DFT results

Compound	Space group	System	measured	Method	K0 [GPa]
NiPdP4	P2/m	-	-	DFT (PBEsol)	156
Ti3Y2O9	P21/c, monoclinic	-	-	r2SCAN meta-GGA	183
AlGaH4SeSBrCl5	P1, triclinic	-	-	r²SCAN+rVV10	10
epsilon-Bi2O3	-	-	Bi2O3 (alpha, monoclinic, P21/c): bulk modulus = 85.4 GPa (powder, 300 K, high-pressure synchrotron XRD)	r²SCAN+rVV10	36
BONH2	P21/c	-	-	r2SCAN meta-GGA	17
AlSiSe	R-3m, rhombohedral	-	-	r²SCAN+D4	36
NbRbO3	R3m, rhombohedral	spin-restricted	-	r²SCAN+rVV10	108
Cu3TiSi	P4/nmm, tetragonal	-	-	r2SCAN meta-GGA	160
AlB2-type TaB2	P6/mmm, hexagonal	-	bulk modulus = 336.3 GPa (AlB2-type hexagonal, powder, equation of state from high-pressure X-ray diffraction)	DFT (PBEsol)	320
ScGaAl2	P4/mmm	-	-	r2SCAN meta-GGA	92
Cu26OTe20	Pm, monoclinic	-	-	r2SCAN meta-GGA	48
W2V2O11	P212121, orthorhombic	-	-	r²SCAN+U	47
NbS4	P4/mcc	-	-	r2SCAN meta-GGA	76
Ti4Co3CaO12	Im-3, cubic	-	-	r²SCAN+U	221
Zn3Mg	Pm-3m, cubic	-	-	DFT (PBEsol)	69
normal spinel Ga2MnO4	-	-	-	r²SCAN+U	185
Ga4Si3O12	I-42d, tetragonal	-	-	r2SCAN meta-GGA	201
Ti3MnMg2O8	P213, cubic	-	-	r2SCAN meta-GGA	169
TaLuP2	P63/mmc, hexagonal	-	-	r2SCAN meta-GGA	143
NbAgCs2Te4	P-1, triclinic	-	-	r²SCAN+rVV10	17
TiTa2W3Ru3Sn	P4/nmm	-	-	r2SCAN meta-GGA	257
Al3LaSrO7	Cmm2, orthorhombic	-	-	r2SCAN meta-GGA	119
Hf5N4	I4/m, tetragonal	-	-	r2SCAN meta-GGA	241
Al4SiO8	C2/m, monoclinic	-	Al4SiO8 (mullite, Pbam): bulk modulus = 166.5 GPa (single crystal, 298 K, derived from single-crystal elastic constants, resonant ultrasound spectroscopy)	r2SCAN meta-GGA	204